DFT results

At the DFT (r2SCAN) level, Mo2Y2C3 [C2/m] shows a volume of 15 Å³ per atom.
According to DFT (r2SCAN), Ti2Sc2O7 [C2/m] has a volume of 13 Å³ per atom.
At the DFT (r2SCAN) level, HfBaN2 [P4/nmm] shows a volume of 18 Å³ per atom.
At the DFT (r2SCAN) level, YRu2Si2 [I4/mmm] shows a volume of 17 Å³ per atom.
Measurements on Ga2CaS4 (P21/c) find a volume of 22.55 Å³/atom (270 K, diffraction). According to r²SCAN+rVV10, Ga2CaS4 [R-3m] has a volume of 22 Å³ per atom.
At the DFT (r2SCAN) level, Ga4Rh4Na3 [I-43m] shows a volume of 20 Å³ per atom.
Experiment gives Ti3La4O12 (R-3) a volume of 12.33 Å³/atom (diffraction). According to HSEsol, Ti3La4O12 [R-3] has a volume of 12 Å³ per atom.
As measured, InTlSe2 (I4/mcm) has a volume of 27.77 Å³/atom (diffraction). At the DFT (r2SCAN) level, tetragonal InTlSe2 [I4/mcm] shows a volume of 29 Å³ per atom.
At the r²SCAN0 level, FeSi-type RuSi shows a volume of 13 Å³ per atom.
According to DFT (r2SCAN), SnZn2Se4 [I-42m] has a volume of 26 Å³ per atom.
Experimentally, In5Se5Br (Pmn21) has a volume of 26.48 Å³/atom (diffraction). At the r²SCAN+rVV10 level, In5Se5Br [P2_1/m] (NSP calculation) shows a volume of 27 Å³ per atom.
At the r²SCAN+rVV10 level, SnPb3Te4 [P4/mmm] shows a volume of 34 Å³ per atom.
According to r²SCAN+rVV10, Ga11Ca3 [Immm] has a volume of 19 Å³ per atom.
At the r²SCAN+rVV10 level, Tl3CuBr6 [P21/c] shows a volume of 29 Å³ per atom.
According to DFT (r2SCAN), MnCu2Te3 [Imm2] has a volume of 27 Å³ per atom.
At the DFT (r2SCAN) level, OsPr6O12 [R-3] shows a volume of 16 Å³ per atom.
At the r²SCAN+U level, CuCaSrO3 [Imm2] shows a volume of 13 Å³ per atom.
According to r²SCAN+rVV10, Ta4SeS [P4mm] has a volume of 18 Å³ per atom.
According to DFT (r2SCAN), Co4Pd3 [I4/mmm] has a volume of 13 Å³ per atom.
According to DFT (r2SCAN), TaZr3C3N [R3m] has a volume of 12 Å³ per atom.
According to r²SCAN+rVV10, La2O5C [Ama2] has a volume of 14 Å³ per atom.
According to DFT (r2SCAN), Sr6N3I2Br [P-3m1] has a volume of 26 Å³ per atom.
Experimentally, ZnAg2SiO4 (Pc) has a volume of 12.98 Å³/atom (diffraction). At the hybrid DFT (HSE06) level, ZnAg2SiO4 [Pc] shows a volume of 13 Å³ per atom.
At the DFT (r2SCAN) level, 211 MAX phase AlV2C shows a volume of 12 Å³ per atom.